{"formula": "Fe5Pt", "sg": "Cmmm", "case": "(331) surface", "xc": "DFT (r2SCAN)", "vacuum work function [eV]": 4.27}
{"formula": "Mn15GeO4F24", "sg": "Cm", "xc": "r2SCAN+U", "density ρ [g/cm³]": 4.39}
{"formula": "CoVP", "sg": "Pnma, No. 62", "xc": "r2SCAN+rVV10", "atomic volume [Å³ per atom]": 11.3}
{"formula": "pyrite-type GeN2", "xc": "r2SCAN+rVV10", "K_0 [GPa]": 280, "expt.": "bulk modulus = 284 GPa"}
{"formula": "AlSi28C3", "sg": "I-43m, No. 217", "xc": "B3LYP", "atomic volume [Å³ per atom]": 18.5}
{"formula": "ZnMn11O16", "sg": "C222", "xc": "r2SCAN+U", "surface V_O formation energy [eV]": 3.24}
{"formula": "LaBN2", "sg": "P-1, No. 2", "xc": "the study of doping limits (r2SCAN+rVV10, against HSE06's band edges)", "CBM energy minus n-type Fermi-level pinning energy [eV]": -0.40, "p-type doping limit relative to the valence band maximum [eV]": 0.88}
{"formula": "(100) sodium strontium orthoborate surface", "sg": "P2_1/c, No. 14", "xc": "DFT (r2SCAN)", "E_surf [J m⁻²]": 0.72}
{"formula": "(10-14) ordered Zr0.5Ti0.5C surface", "sg": "R-3m, No. 166", "xc": "DFT (PBEsol)", "vacuum work function [eV]": 4.35}
{"formula": "Co3Ti5", "sg": "P4/mmm, No. 123", "xc": "DFT (r2SCAN)", "ΔE_f [eV per atom]": -0.30}
{"formula": "Mo3TiAs4", "sg": "Pm, No. 6", "xc": "DFT (r2SCAN)", "calculated energy gap [eV]": 0.00}
{"formula": "AgZn2GaO4", "sg": "Pmn21", "xc": "DFT (r2SCAN)", "ε_∞ (r2SCAN)": 4.68}
{"formula": "Ru2BaB2", "sg": "I4/mmm, No. 139", "xc": "DFT (r2SCAN)", "formation energy of the most stable exchange antisite pair [eV]": 3.48}
{"formula": "InB3O6", "sg": "Ibam, No. 72", "xc": "hybrid DFT (HSE06)", "atomic volume [Å³ per atom]": 9.2}
{"formula": "lanthanum chromium triantimonide", "sg": "Pbcm, No. 57", "xc": "r2SCAN+rVV10", "ΔE_f [eV per atom]": -0.66}
{"formula": "CaCuSb", "sg": "P63/mmc", "case": "(10-13) surface", "xc": "DFT (r2SCAN)", "E_surf [J m⁻²]": 0.82}
{"formula": "V4S9Br4", "sg": "P4/nmm", "xc": "DFT (r2SCAN)", "density ρ [g/cm³]": 3.04, "energy above the convex hull of competing phases [meV per atom]": -35, "cohesive energy (E_coh) [eV per atom]": 3.88}
{"formula": "(110) ZnBa2As2 surface", "sg": "Ibam, No. 72", "xc": "r2SCAN+rVV10", "E_surf [J m⁻²]": 0.62}
{"formula": "(20-21) Al3CoHf2 surface", "sg": "P6_3/mmc, No. 194", "xc": "DFT (r2SCAN)", "E_surf [J m⁻²]": 1.94}
{"formula": "(01-13) V3TiC2As2 surface", "sg": "P3m1, No. 156", "xc": "DFT (PBEsol)", "E_surf [J m⁻²]": 2.03}
{"formula": "BaZn3", "sg": "Pmmn", "xc": "r2SCAN+rVV10", "ΔE_f [eV per atom]": -0.21}
{"formula": "Mo3Zn2O8", "sg": "P6_3mc, No. 186", "xc": "QSGW", "calculated energy gap [eV]": 3.48, "expt.": "band gap = 1.75 eV (polar hexagonal A2Mo3O8 (kamiokite type), single crystal, optical transmittance)"}
{"formula": "wolframite-type magnesium molybdate", "xc": "hybrid DFT (HSE06)", "ΔE_f [eV per atom]": -2.28, "expt.": "MgMoO4 (C2/m): formation enthalpy = -2.4197 eV/atom (298 K)"}
{"formula": "(100) antiperovskite TlTi3C surface", "xc": "the study of adsorption in HSE06+D4 (starting from r2SCAN's structures)", "H* adsorption energy ΔE_ads (hybrid DFT, HSE06+D4) [eV]": -1.10}
{"formula": "Lu24Cu7VO48", "sg": "P1", "xc": "r2SCAN+U", "remark": "the magnetic order is undecided", "max. atomic moment [μB]": 0.72, "magnetization [T]": 0.02, "lowest energy among non-FM spin configurations, referenced to FM [meV per magnetic atom]": 0.0}
{"formula": "(110) B3 beryllium telluride surface", "xc": "r2SCAN+rVV10", "electron affinity E_ea calculated with a semilocal XC functional [eV]": 3.13, "semilocal IP [eV]": 5.44}
{"formula": "ordered Pb2Hf0.125Ti0.875O4", "sg": "Cm, No. 8", "case": "NM calculation", "xc": "r2SCANh", "atomic volume [Å³ per atom]": 18.0}
{"formula": "La2GaTe", "sg": "Cmcm", "xc": "r2SCAN+rVV10", "K_0 [GPa]": 57}
{"formula": "BiAl2Y5", "sg": "I4/mcm, No. 140", "xc": "r2SCAN+rVV10", "K_0 [GPa]": 58}
{"formula": "(150) MnNbB3 surface", "sg": "Cmcm, No. 63", "xc": "DFT (r2SCAN)", "molecular H2O adsorption energy (DFT, r2SCAN) [eV]": -0.74}
{"formula": "(102) MoZrSi surface", "sg": "Pnma, No. 62", "xc": "DFT-LDA", "E_surf [J m⁻²]": 2.75}
{"formula": "(31-2) In2La5 surface", "sg": "C2/c, No. 15", "xc": "DFT (r2SCAN)", "vacuum work function [eV]": 3.08}